MgH2Se2O8 (P21/c): calculated and measured properties

Volume: calculated: r2SCAN+rVV10 11.89 Å³/atom; r2SCAN meta-GGA 12.3 Å³/atom | expt.: 12.22 Å³/atom (diffraction)